Simulation summary

Q: What does r²SCAN give for Ca3PtSi5 (P-62m)?
A: The calculated band gap Eg is 0.0 eV.

Experimentally, BaMgF4 (Cmc21) has an optical gap of 9.5 eV (absorption onset from transmission and excitation spectra).
Q: What does HSE06 give for BaMgF4 (Cmc21, orthorhombic)?
A: The calculated band gap Eg is 9.4 eV.

Task: estimate the HSE06 result for Ba2MgBiN (P4/mmm, tetragonal).
Answer: calculated band gap Eg 0.0 eV

Task: estimate the r²SCAN+rVV10 result for NaCaC9 (P-3m1, trigonal).
Answer: calculated band gap Eg 0.0 eV

Q: What does r²SCAN give for RbVCl3 (P63/mmc)?
A: The calculated band gap Eg is 2.6 eV.

Task: estimate the GW (G0W0@r²SCAN) result for Lu3YAc4O12 (P-1, triclinic) (start: r²SCAN).
Answer: calculated band gap Eg 6.2 eV

In experiments on MnO (Fm-3m), the band gap is 3.6 eV.
Q: What does r²SCAN+U give for MnO (Iba2, orthorhombic)?
A: The calculated band gap Eg is 1.2 eV.

Task: estimate the r²SCAN result for CsBi(SO4)2 (P-3).
Answer: calculated band gap Eg 5.1 eV

Task: estimate the r²SCAN result for PaO2H (Fm-3m, cubic).
Answer: calculated band gap Eg 0.8 eV

Task: estimate the DD-r²SCANH with spin-orbit coupling result for RbBiP2O7 (P1, triclinic).
Answer: calculated band gap Eg 6.7 eV

Task: estimate the r²SCAN result for Na2ZrBr6 (P21/c).
Answer: calculated band gap Eg 3.1 eV

Q: What does PBE give for TiS (P63/mmc)?
A: The calculated band gap Eg is 0.0 eV.

Task: estimate the r²SCAN result for V2ReNi (Fm-3m, cubic) (NM calculation).
Answer: calculated band gap Eg 0.0 eV

Q: What does HSE06 give for BeThF6 (Fm-3m, cubic)?
A: The calculated band gap Eg is 9.1 eV.

Q: What does HSE06 give for Zn2(NH2)F3 (C2, monoclinic)?
A: The calculated band gap Eg is 5.3 eV.

Task: estimate the r²SCAN result for ScIr3B2 (P6/mmm, hexagonal).
Answer: calculated band gap Eg 0.0 eV